First-principles data

r2SCAN run on Sr2ZrTiO6 (P4/mmm) finished: cell volume per atom = 13.2 Å^3/atom
PET-MAD-S 1.6 (machine-learned potential) run on B4Nb3 (Immm, No. 71) finished: E_f = -0.86 eV atom⁻¹
r2SCAN+rVV10 run on AsB2In4N5 (P3m1, No. 156) finished: cell volume per atom = 13.8 Å^3/atom
SevenNet-l3i5 (machine-learned potential) run on As2CaCo2 (I4/mmm, No. 139) finished: E_f = -0.64 eV atom⁻¹
PBEsol run on CdSe3Te2Zn4 (Cm, No. 8) finished: cell volume per atom = 25.5 Å^3/atom
r2SCAN run on Y6Ru4ZnCd (P4/mmm), at 3 GPa finished: N(E) within ~0.4 eV of EF = 0.586 states/eV per atom
PBEsol run on Ge4PbSi10Sn (Amm2, No. 38), -0.75% biaxial strain in the (010) plane finished: calculated bandgap energy = 0.22 eV
r2SCAN run on Ni2CuSe6 (C2/m) (remark: doubtful: it relaxed to a cell whose proportions differ from the given one's by over 8%) finished: cell volume per atom = 19.0 Å^3/atom
PBEsol run on InN (F-43m), +4.5% shear strain between [110] and [001] finished: strain energy = 7.774 meV/atom, shear stress = 3.594 GPa
r2SCAN run on AlGaIn2Se6 (P1, No. 1), +2.25% uniaxial strain along [001] finished: me* = 0.19 m_0
SCAN+rVV10 run on CdO2Se2Sr2Zn (P3m1, No. 156) finished: me* = 0.21 m_0
HSE06 run on FrK2NbO4 (I-42m, No. 121), +1.5% shear strain between [110] and [001] finished: calculated direct band gap = 5.072 eV, harmonic average of the effective mass of holes over crystal directions = 2.794 m_0, strain energy = 0.197 meV/atom, shear stress = 0.203 GPa
HSE06 run on rock-salt CaO (Fm-3m), -2.4% biaxial strain in the (110) plane (remark: doubtful) finished: strain energy = 12.92 meV/atom
HSE06 run on MgMn3SeTe3 (Amm2, No. 38), on the lattice of MgZn3SeTe3 finished: calculated bandgap energy = 1.64 eV
HSE06+D3(BJ) run on C6H2B2Cl2O4 (P-1, No. 2), at 1 GPa finished: cell volume per atom = 12.1 Å^3/atom; vs observed: C6H2B2Cl2O4 (P-1) at ambient pressure: volume 13.04 Å³/atom (100 K, diffraction)
HSE06 run on Ba2FeN6Pb (P4/mmm, No. 123) finished: calculated bandgap energy = 0.00 eV
PBEsol run on vanadium dioxide(R) finished: cell volume per atom = 9.6 Å^3/atom; vs observed: volume 9.77 Å³/atom (diffraction)
SOGGA run on Hf4Si2CP (P-3m1) finished: cell volume per atom = 16.3 Å^3/atom
HSE06 run on CaSnTeO6 (P312) finished: calculated bandgap energy = 4.67 eV
PBEsol run on BFe5Pb2 (I4/mcm, No. 140) (remark: doubtful: it relaxed to a cell whose proportions differ from the given one's by over 8%) finished: net magnetic moment μ = 1.32 μB/atom
LDA run on S2Sc (P21/c, No. 14) (remark: doubtful: it includes the strain energy of another functional's geometry) finished: E_f = -1.72 eV atom⁻¹
BEEF-vdW run on Sc4Zn5Zr (P4/mmm, No. 123) finished: N(E) within ~0.2 eV of EF = 0.974 states/eV per atom
v2-sregTM run on Al2MgTe4 (Ama2, No. 40) finished: harmonic average of the effective mass of holes over crystal directions = 0.650 m_0
r2SCAN run on ordered CaTe0.8Se0.2 (C2/m, No. 12) finished: calculated bandgap energy = 1.96 eV
rVV10 run on C5H12Cl2N2Pd (P212121), at 3 GPa finished: cell volume per atom = 8.7 Å^3/atom; vs observed: C5H12Cl2N2Pd (P212121) at ambient pressure: volume 10.13 Å³/atom (150 K, diffraction)
mBEEF run on Al2Co2Si (P-3m1, No. 164) finished: N(E) within ~0.2 eV of EF = 0.580 states/eV per atom
HSE06 run on Lu2Fe2O3Se2 (I4/mmm) (remark: doubtful) finished: calculated bandgap energy = 0.76 eV
PBEsol run on AgAuNa2Se2 (P-6m2, No. 187) finished: Voigt–Reuss–Hill shear modulus = 12.11 GPa, VRH Young's modulus = 33.03 GPa, polycrystalline Poisson's ratio ν (Hill average) = 0.364, aggregate compressional wave velocity VP = 3.009 km s⁻¹, transverse acoustic velocity vT in polycrystalline form = 1.390 km s⁻¹, elastic-constant Debye temperature TD = 165.2 K
LDA run on MgSe3Zn2 (P-3m1, No. 164) finished: N(E) within ~0.4 eV of EF = 0.297 states/eV per atom
r2SCAN run on Ge2SeSnTe2 (P-3m1, No. 164), +1% biaxial strain in the (11-20) plane finished: cell volume per atom = 27.2 Å^3/atom
MVS run on cubic potassium niobate, at 16 GPa finished: calculated direct band gap = 2.886 eV
r2SCAN+D4 run on ordered Mg0.25Cd0.75Te (Pmm2, No. 25) (remark: doubtful: it includes the strain energy of another functional's geometry) finished: total energy with respect to the I-42m-ordered phase = -0.220 meV/atom